At the r2SCAN level, a neutral Mn vacancy in MnIr5 (P2/m) shows a total magnetic moment change ΔM upon vacancy formation of 3.46 μB.
At the r2SCAN level, ZnFe2 (Fmmm, no. 69) shows a formation energy per atom of 0.0 eV atom⁻¹.
According to r2SCAN+rVV10, Sn2TcLa5 (Ibam, no. 72) (without spin polarization) has a formation energy per atom of -0.6 eV atom⁻¹.
At the HSE06 level, Sr3Sc4O9 (R3) shows a computed smallest direct gap of 5.11 eV.
According to HSE06+D3, SiSe15O32 (Cm, no. 8) has a formation energy per atom of -0.8 eV atom⁻¹.
At the HSE06 level, V7Ti4NiO28 (R3, no. 146) shows a computed smallest direct gap of 2.34 eV.
At the r2SCAN+U+rVV10 level, Cu5O10P2 (P-1, no. 2) shows a net magnetization of 0.0 μB per atom.
According to r2SCAN, NbErSi (P4/nmm, no. 129) has a shear modulus of 53 GPa and an elastic modulus of 138 GPa.
According to r2SCAN+rVV10, InZn2Ti (P4/mmm, no. 123) has a mean atomic volume of 16 Å3/atom.
At the r2SCAN level, Ti2HfN3 (P-3m1, no. 164) shows a mean atomic volume of 10 Å3/atom.
At the PBEsol level, the (121) Zr3Si surface (P42/n, no. 86) shows a surface formation energy of 2.1 J m⁻².
At the r2SCAN level, TmFeAl (Amm2) shows a density ρ of 7.86 g/cm3, a ΔE vs. competing phases of 12 meV/atom and a DOS at EF of 0.56 per eV per atom.
According to r2SCAN, AuCs3Si4 (Pmmn, no. 59) has a bulk modulus B0 of 20 GPa.
According to r2SCAN, PdNa3As3 (C2/m, no. 12) has a bulk modulus B0 of 45 GPa.
At the r2SCAN+rVV10 level, the (101) SnCu2Tl2Te4 surface (Ibam, no. 72) shows a work function of 4.9 eV.
According to PBEsol, NiAs-type SnPt has a mean atomic volume of 20 Å3/atom. In the lab, SnPt (P63/mmc) shows a volume of 19.91 Å³/atom (diffraction).
At the r2SCAN level, LiAlO2 (I41/amd) shows a net magnetization of 0.0 μB per atom.
At the G0W0 with spin-orbit coupling level, BeHgS2 (I-42d, no. 122) shows a computed E_gap of 2.8 eV.
At the r2SCAN level, the (111) AlRh2Mg3 surface (Fd-3m, no. 227) shows a work function of 3.3 eV.
According to r2SCAN, neutral v(N) in VTi7N8 (Fm-3m, no. 225) has a total magnetic moment change ΔM upon vacancy formation of -0.52 μB.
At the r2SCAN+rVV10 level, Pt3La4Si (Pmm2, no. 25) shows a shear modulus of 21 GPa and an elastic modulus of 59 GPa.
According to r2SCAN, chalcopyrite CuAlSe2 (I-42d) has a density ρ of 4.77 g/cm3, a ΔE vs. competing phases of -37 meV/atom and a cohesive energy of 3.89 eV atom⁻¹. When it is measured, the density is 4.69 g/cm³ (chalcopyrite, 298 K).
At the HSE06 level, strontium monoaluminate (Cmcm, no. 63) shows a computed smallest direct gap of 5.48 eV and a computed E_gap with SO coupling of 5.48 eV. When SrAl2O4 (P21) is measured, the band gap is 6.5 eV and the optical gap is 6.5 eV (onset of fundamental absorption in VUV spectra).
At the r2SCAN level, La32N31Te (Pm-3m, no. 221) shows a density ρ of 6.80 g/cm3, a ΔE vs. competing phases of 54 meV/atom, a cohesive energy of 5.81 eV atom⁻¹ and a DOS at EF of 0.08 per eV per atom.